DFT results

Compound; Space group; System; Method; Remark; Result; measured
WO2Cl2; No. 9; isolated sheet, 1L; GW (G₀W₀@r2SCAN); -; theoretical E_g 4.80 eV; bulk WO2Cl2 (Cc): band gap 2.8 eV (UV-vis diffuse reflectance)
Ta2MoSe4Te2; P3m1; neutral Se vacancy (site 1 of 4), 36-atom cell, from the pure elements; r2SCAN; doubtful: it includes the strain energy of another functional's geometry; E_form 2.29 eV; -
intermetallic LaPtSn; No. 157; aluminum substituting for tin (Al_{Sn}), site fraction 1/9; r2SCAN; -; substitution energy E_sub -0.13 eV; -
indium gallium aluminum selenide (InGa2AlSe4); No. 156; mercury substituting for aluminum (Hg_{Al}) (next to 1 In and 3 Se), site fraction 1/6; LDA; doubtful; "M_tot per cell 0.000 μB; largest local spin magnetic moment μ_spin 0.000 μB"; -
intermetallic Ni6Co5Pt; No. 6; -; PBEsol; -; "DOS within ~0.4 eV of E_F 1.182 states/eV per atom; spin polarisation in the vicinity of the Fermi level -61.98 %; largest local spin magnetic moment μ_spin 1.773 μB; excess enthalpy over a mechanical mixture of P2/m NiPt and P2/m NiCo 12.39 meV per atom"; -
BaMg2Ge2; I4/mmm; Pb substituting for Mg, 1 in 10; HSE06; -; substitution energy E_sub 1.19 eV; -
indium gallium tungsten oxide (InGaWO6); No. 113; (100)-oriented surface, 9.4 Å thick; HISS+SOC; -; theoretical E_g 3.88 eV; -
ordered Bi2S2.5Se0.5; No. 12; (010)-oriented surface, 4.0 Å thick; LDA; -; theoretical direct gap E_g,dir 1.245 eV; -
Ga3AlP2As2; Cmm2; neutral Ga-on-As antisite, 32-atom cell; LDA; doubtful; M_tot per cell 0.070 μB; -
In3Ga3S2Se4; P3m1; Cl substituting for Se (site 1 of 4), 1 in 12; r2SCAN+D3(BJ)-ATM; doubtful; "M_tot per cell 0.368 μB; largest local spin magnetic moment μ_spin 0.027 μB"; -
Ba2Au7Bi; P-4m2; Pb substituting for Bi, 1 in 4; r2SCAN; -; substitution energy E_sub 0.01 eV; -
ordered In0.2Ga0.8N; No. 8; neutral gallium monovacancy (V_{Ga}) (site 1 of 4), 30 atoms/cell; PBEsol; -; "M_tot per cell 3 μB; largest local spin magnetic moment μ_spin 0.510 μB"; -
sodium gadolinium selenide (NaGdSe2); No. 166; (11-20)-oriented surface, 4.1 Å thick; r2SCAN; -; electron affinity 2.76 eV; -
iron tin lead oxide (FeSnPb2O6); No. 146; -; r2SCAN; doubtful: it includes the strain energy of another functional's geometry; formation energy from the elements -1.44 eV/atom; -
cobalt nickel silicide (Co3NiSi2); No. 31; neutral antisite cobalt on the silicon sublattice (Co_{Si}) (next to 7 Co and 3 Ni), 24-atom supercell, referenced to the pure elements; SOGGA; doubtful: it includes the strain energy of another functional's geometry; E_form 2.47 eV; -
PrNi4Cd; F-43m; Ga substituting for Cd, 1 in 4; PBEsol; -; "DOS within ~0.4 eV of E_F 1.721 states/eV per atom; spin polarisation in the vicinity of the Fermi level 65.87 %; M_tot per cell 4.714 μB; largest local spin magnetic moment μ_spin 1.627 μB"; -